Computed values

At the PET-MAD-S 1.6+D3(BJ) (machine-learned potential) level, HgZn3S3Te (space group P3m1) (remark: without LO-TO splitting) shows a highest optical phonon frequency at Γ of 328 cm⁻¹.

At the OFR2 level, Sc2Re2BC2 (space group P1) (remark: doubtful: it includes the strain energy of another functional's geometry) shows a heat of formation of -0.45 eV atom⁻¹.

According to MACE-MPA-0 (machine-learned potential), Ru11Si5 (space group Pm-3m) has a heat of formation of -0.16 eV atom⁻¹.

According to HISS, 1T-Gd2CCl2 (space group P-3m1) has a calculated VBM–CBM gap of 1.31 eV. As measured, Gd2CCl2 (P-3m1) has a band gap of 0.39 eV (layered trigonal MXene-type, powder, UV-vis-NIR diffuse reflectance).

According to PBEsol, AuInO2 (space group R-3m) (fixed AgInO2 cell) (remark: without LO-TO splitting) has a highest optical phonon frequency at Γ of 606 cm⁻¹.

According to HSE06, Mg2Zn3SSe4 (space group R3m) has a calculated direct band gap of 2.743 eV.

According to TPSS, Mg2PtAl (space group P63/mmc) has a heat of formation of -0.65 eV atom⁻¹.

According to r2SCAN, SnTe (space group P63/mmc) has a bulk elastic modulus of 40 GPa. When SnTe (Fm-3m) is measured, the bulk modulus is 37.8 GPa (isotropic average of measured elastic constants).

According to SCAN, CaPt2GaPb (space group P4/nmm) has an average volume per atom of 20.5 A^3/atom.

According to HSE06, Pb4Sn3S7 (space group Imm2) (uniaxially strained by -4.5% along [100]) has a ΔE vs. the undeformed cell of 13.14 meV/atom and a tension-positive uniaxial stress of -3.418 GPa.

According to PET-OMat-S (machine-learned potential), Ga2Al3AsSb4 (space group Cm) (+1% uniaxial strain along [010]) has a ΔE vs. the undeformed cell of 0.651 meV/atom and a tension-positive uniaxial stress of 0.735 GPa.

At the PBEsol level, CaCdPH (space group R-3m) shows a calculated direct band gap of 1.611 eV.

According to PBEsol, anatase-type SnO2 has a heat of formation of -1.70 eV atom⁻¹. In experiments on SnO2 (tetragonal, P42/mnm), the formation enthalpy is -577.6 kJ/mol (298.15 K).

At the r2SCAN level, TaCo6Ti5 (space group Cmmm) shows a heat of formation of -0.39 eV atom⁻¹.

According to r2SCAN, Sn2VSe5Te (space group P3m1) has a total magnetic moment per atom of 0.12 μB/atom.

At the DD-RSH-CAM level, LaAuSe2 (space group Pnnm) shows a calculated VBM–CBM gap of 2.58 eV.